Mg3Mn5O4(BO3)4 (P1) by r2SCAN => calculated VBM–CBM gap 0.8 eV
BaPd2S4 (P21/m) by r2SCAN => calculated VBM–CBM gap 1.1 eV
TiW5 (Cmmm) by r2SCAN => calculated VBM–CBM gap 0.0 eV
Mo6Fe7 (R-3m) by r2SCAN => calculated VBM–CBM gap 0.0 eV
K2PtAs2 (Cmcm) by HSE06 => calculated VBM–CBM gap 1.1 eV
SrZrN2 (R-3m) by HSE06 => calculated VBM–CBM gap 1.2 eV
Ni15Zn4Sb (P4/mmm) by r2SCAN => calculated VBM–CBM gap 0.0 eV
sphalerite zinc telluride by DD-RSH-CAM with spin-orbit coupling => calculated VBM–CBM gap 2.4 eV; vs measured: band gap 2.26 eV (298 K)
Sr2In2S5 (P-3m1) by HSE06 => calculated VBM–CBM gap 1.4 eV
Sc3Sb2Se (C2/m) by r²SCAN+rVV10 => calculated VBM–CBM gap 0.0 eV
rubidium perrhenate (RbReO4) (I41/a) by DD-r²SCANH with spin-orbit coupling => calculated VBM–CBM gap 7.9 eV
Ru2Ge3 (Pbcn) by HSE06 => calculated VBM–CBM gap 0.9 eV; vs measured: band gap 0.52 eV (orthorhombic, resistivity vs temperature)
rubidium perchlorate (RbClO4) (Pnma) by HSE06 => calculated VBM–CBM gap 8.0 eV
iridium ditelluride (IrTe2) (P-3m1) by r²SCAN+D4 => calculated VBM–CBM gap 0.0 eV; vs measured: IrTe2 (C2/m): band gap 0 eV (a metal, no gap)
MnSc2O4 (Fd-3m) by HSE06 => calculated VBM–CBM gap 4.5 eV
thortveitite-type cadmium pyroarsenate, start: r²SCAN by GW (G0W0@r²SCAN) => calculated VBM–CBM gap 4.5 eV
potassium sulfite (K2SO3) (P-3m1) by HSE06 => calculated VBM–CBM gap 6.4 eV
MgZnTi2O6 (R3) by r2SCAN => calculated VBM–CBM gap 3.7 eV
tin disulfide (SnS2) (Fdd2) by HSE06+D3 => calculated VBM–CBM gap 3.2 eV; vs measured: SnS2 (phase not stated): band gap 2.18 eV (bulk)
Ho2TeSe2 (Immm) by HSE06 (remark: 4f levels left out) => calculated VBM–CBM gap 2.1 eV
inverse spinel magnesium gallate (Imma) by HSE06 => calculated VBM–CBM gap 4.5 eV
Li4Ca2MgGe2N6 (C2/m) by HSE06 => calculated VBM–CBM gap 4.2 eV
Cu6Mn9O20 (Cm) by r²SCAN+U => calculated VBM–CBM gap 0.1 eV
Mg6TiO8 (Fm-3m) by HSE06 => calculated VBM–CBM gap 5.5 eV